DFT results

Q: What does PBE+D3(BJ) give for AsVSe2Te2 (space group P2/m, monoclinic)?
A: The atomic volume is 23.5 A^3/atom.

Task: estimate the WC result for Ag2ClBr (space group P4/mmm, tetragonal).
Answer: atomic volume 20.0 A^3/atom

Task: estimate the PBE result for hexagonal Ni2Si (at 6 GPa).
Answer: atomic volume 10.7 A^3/atom
In the lab, Ni2Si (P63/mmc) at ambient pressure shows a volume of 10.51 Å³/atom (diffraction).

Task: estimate the PET-OMat-S (machine-learned potential) result for W2NbTaC4 (space group P2/m, monoclinic) (-0.5% biaxial strain in the (100) plane).
Answer: atomic volume 10.8 A^3/atom

Q: What does PET-OMat-S (machine-learned potential) give for Li2NiTiS4 (space group P2/m) (+2% uniaxial strain along [001])?
A: The atomic volume is 16.1 A^3/atom.

Q: What does MACE-MPA-0 (machine-learned potential) give for CdMg4S4Te (space group R3m)?
A: The atomic volume is 26.0 A^3/atom.

Q: What does PET-OMat-S (machine-learned potential) give for Al2Na2SiAs (space group P4mm, tetragonal)?
A: The atomic volume is 21.9 A^3/atom.

Q: What does PBEsol give for YBi2O4Cl (space group P4/mmm) (+0.75% biaxial strain in the (110) plane)?
A: The atomic volume is 16.5 A^3/atom.
Measurements on unstrained YBi2O4Cl (P4/mmm) find a volume of 16.46 Å³/atom (diffraction).

Q: What does LDA give for WTaS2Se2 (space group P-6m2, hexagonal)?
A: The atomic volume is 18.9 A^3/atom.

Q: What does LDA give for BiSb (space group P2/m)?
A: The atomic volume is 32.2 A^3/atom.

Q: What does rev-vdW-DF2 give for PbSi7C4Ge4 (space group P3m1, trigonal)?
A: The atomic volume is 15.8 A^3/atom.

Q: What does r2SCAN give for RuCo (space group Pm-3m) (remark: doubtful)?
A: The atomic volume is 13.2 A^3/atom.

Q: What does PBE give for β-SnTe (-3% biaxial strain in the (001) plane)?
A: The atomic volume is 30.9 A^3/atom.
Measurements on unstrained SnTe (Fm-3m) find a volume of 31.45 Å³/atom (diffraction).

Task: estimate the LDA result for Nb3Sn3C4Ge2 (space group P3m1, trigonal).
Answer: atomic volume 17.7 A^3/atom

Task: estimate the PBEsol result for Zn2Ni2SbAs (space group P4mm, tetragonal) (-1.5% uniaxial strain along [001]).
Answer: atomic volume 14.5 A^3/atom

Q: What does PET-MAD-S 1.6 (machine-learned potential) give for Ta4ZrC5 (space group C2/m, monoclinic) (+2.4% biaxial strain in the (001) plane)?
A: The atomic volume is 11.8 A^3/atom.

Task: estimate the SevenNet-0 (machine-learned potential) result for NbHfSr2O6 (space group P4/mmm, tetragonal).
Answer: atomic volume 13.9 A^3/atom

Q: What does PBE+U give for Sc3SiVO9 (space group P6_3, hexagonal)?
A: The atomic volume is 11.2 A^3/atom.

Task: estimate the PBE result for corundum-type V2O3 (space group R-3c, rhombohedral) (+1% uniaxial strain along [1-100]).
Answer: atomic volume 9.9 A^3/atom
Measurements on unstrained V2O3 (R-3c) find a volume of 9.91 Å³/atom (diffraction).

Task: estimate the PBEsol result for PbGeSi4 (space group Imm2).
Answer: atomic volume 23.2 A^3/atom

Task: estimate the PBE+D3(BJ) result for CdI2-type HfSe2 (+3% biaxial strain in the (0001) plane).
Answer: atomic volume 25.3 A^3/atom

Task: estimate the PET-OMAD-S (machine-learned potential) result for CsPb2Cl5 (space group I4/mcm) (at 3 GPa).
Answer: atomic volume 25.9 A^3/atom
Experimentally, CsPb2Cl5 (I4/mcm) at ambient pressure has a volume of 30.19 Å³/atom (223 K, diffraction).

Q: What does LDA give for TiHfN2 (space group P-6m2, hexagonal)?
A: The atomic volume is 10.2 A^3/atom.

Task: estimate the PBE result for Ge2ZrTiO6 (space group P4/mmm) (at 6 GPa).
Answer: atomic volume 12.5 A^3/atom